formula, space group, system, lab value, functional, remark, result
C12H4N4S3, "Pna21, no. 33", -, -, DD-r2SCANH, -, calculated smallest direct gap 2.677 eV
Rh4AgCu, "Amm2, no. 38", at the lattice parameters of Co4AgCu, -, PET-OMat-S (machine-learned potential), -, bulk modulus 426 GPa
Mg6GaAl, "P4/mmm, no. 123", -, -, r²SCAN, -, density 2.485 g/cm³; mean distance to the nearest neighbour 3.053 Å; lattice constant a 4.327 Å; lattice constant c 8.657 Å; mean distance from the Ga site to its 12 nearest neighbours 3.054 Å
Au2CdPbS3Te, "Cm, no. 8", at the lattice parameters of Ag2CdPbS3Te, -, HSE06, -, calculated band gap 0.00 eV
cubic strontium titanium oxide, "Pm-3m, no. 221", -2.4% (111) biaxial strain, unstrained SrTiO3 (Pm-3m): volume 11.85 Å³/atom (diffraction), rigid-ion Morse (force field), -, volume 11.6 Å³/atom
Fe5GaPb2, I4/mmm, -, -, PBEsol+DMFT, -, largest lasting moment of a d shell in the paramagnet 2.229 μB; largest instantaneous moment of a d shell 2.534 μB
SnPt2S3Se3, P3m1, -1.6% biaxial strain in the (0001) plane, -, HSE06+D3, -, "calculated smallest direct gap 1.667 eV; hole mass (harmonic mean over directions) 0.697 m_e; energy relative to the unstrained cell 6.914 meV/atom; mean in-plane stress, positive in tension -3.219 GPa"
Fe7Co3, "P3m1, no. 156", -, -, vdW-DF2, -, formation energy 0.13 eV/atom
IrSbTe, "Pmn21, no. 31", -, -, MACE-MPA-0 (machine-learned potential), without LO-TO splitting, highest zone-center phonon frequency 204 cm-1
MgBeGe2P4, "I-4, no. 82", -, -, PET-OMat-S (machine-learned potential), -, formation energy -0.26 eV/atom
CuHf2Sb3, P-4m2, -, -, SOGGA, -, formation energy -0.42 eV/atom
BiTeF, P63mc, -, -, LDA, -, bulk modulus 38 GPa